Benchmark for RbC4O2N2H3S (C2/m)

Volume
- expt.: 12.85 Å³/atom (300 K, diffraction)
- calculated, r²SCAN: 12.98 Å³/atom